Computed values

orthorhombic CaAsN (#62), temperature: 300; Boltzmann equation in PET-MAD, on a structure that the potential relaxed and DFT didn't; mean LTC at room temperature (phonon Boltzmann equation, machine-learned force field) 2.81 W m⁻¹ K⁻¹; largest eigenvalue of the κl tensor at room temperature (MLIP + BTE) 3.61 W m⁻¹ K⁻¹; LTC in the most thermally resistive direction at room temperature from the phonon Boltzmann equation with MLIP force constants 2.38 W m⁻¹ K⁻¹; max/min LTC anisotropy at room temperature (MLIP-BTE) 1.52; average lattice thermal conductivity without isotope scattering at room temperature from the Boltzmann transport equation with a machine-learned interatomic potential 2.82 W m⁻¹ K⁻¹; mean relative phonon linewidth at room temperature (BTE, machine-learning potential) 3.3 %
monoclinic CdKGeF7 (#5); DFT-r2SCAN; formation energy from the elements -2.8 eV/atom
AlTa2C MAX phase, wavelength: 633, thickness: 10; r²SCAN+rVV10, from the optical spectrum; Drude plasma energy ħω_p 5.02 eV
rhombohedral NaSbTe2 (#166); DFT-HSE06; theoretical band gap Eg 1.2 eV; vs expt.: NaSbTe2 (alloy, Fm-3m): band gap = 0.47 eV
AcPtBi (P63mc); DFT-r2SCAN; formation energy from the elements -1.1 eV/atom
cubic CdLaLi2 (#225); DFT-r2SCAN; total magnetic moment per atom 0.0 μ_B/atom
monoclinic Sn4ZrPb2F16 (#15); r²SCAN+rVV10; V/N 16 A^3/atom
monoclinic Nd4As5Te3 (#6); r²SCAN+rVV10, from the Fermi surface; mean plasma energy ħω_p 1.89 eV
Sr2NCl (R-3m); DFT-r2SCAN; optical permittivity ε_opt 4.29; wavenumber of the lowest optical phonon at the Γ point 109 cm-1; maximum phonon frequency ω_max at Γ (with NAC) 452 cm-1; mean polar phonon frequency 166 cm-1
AgBiP2S6 (P312); DFT-r2SCAN; r2SCAN high-frequency relative permittivity 5.54
rhombohedral HgSrS2 (#166), element: Sr; r²SCAN, harmonic; lowest Γ-point optical phonon wavenumber from r2SCAN (negative values denote imaginary modes) 67 cm-1; maximum Γ-point phonon frequency ω_max (r²SCAN, no non-analytic term correction) 374 cm-1; ω_min at cell-doubling q-points (r2SCAN, negative if imaginary) -11 cm-1; r2SCAN most negative phonon frequency (0 if no imaginary modes) -11 cm-1; ω_max (r2SCAN) 416 cm-1
orthorhombic BiOF (#57); r²SCAN+D4; V/N 15 A^3/atom; vs expt.: BiOF (P4/nmm): volume = 14.66 Å³/atom (diffraction)
triclinic In3TlRbBr5 (#1); r²SCAN+rVV10; total magnetic moment per atom 0.0 μ_B/atom
orthorhombic MgLiPO4 (#33); r²SCAN+rVV10; wavenumber of the lowest optical phonon at the Γ point 83 cm-1; maximum phonon frequency ω_max at Γ (with NAC) 1163 cm-1
orthorhombic Ti2O3F (#58); r²SCAN+rVV10, for the best-conducting or the mean polarisation; lowest plasmon energy (best-conducting or mean polarization) 1.86 eV
rhombohedral ordered GeTe0.5Se0.5 (#160), temperature: 600, bands: hse06, carriers: holes, doping: 19; perturbation theory (r²SCAN); electronic relative permittivity εel provided to AMSET 18.8
monoclinic Ca2P2Se6 (#14); DFT-HSE06; theoretical smallest direct band-gap energy Eg,dir 3.19 eV
K2Si4O9 (P63/m); DFT-r2SCAN; formation energy from the elements -2.9 eV/atom; vs expt.: K2Si4O9 (phase not stated): formation enthalpy = -4315.8 kJ/mol (298 K)
monoclinic BeLiCl3 (#12); r²SCAN+rVV10; theoretical density 2.13 g cm⁻³; formation energy with respect to competing phases 34 meV per atom; cohesive energy per atom 3.74 eV/atom
hexagonal Ga3Ir2Dy (#191); DFT-PBEsol; bulk modulus B0 160 GPa
orthorhombic Cu4KTe4Se (#71); DFT-r2SCAN; V/N 27 A^3/atom
hexagonal Mo2NbIn3S6 (#189); vdW-DF3-opt2; formation energy from the elements -0.8 eV/atom
LaAcO2Te (Cmmm); DD-r²SCANH with spin-orbit coupling; theoretical band gap Eg 3.2 eV
R-Nb2O5; DFT-HSE06; theoretical band gap Eg 3.7 eV; vs expt.: Nb2O5 (U3O8 type): band gap = 3.3 eV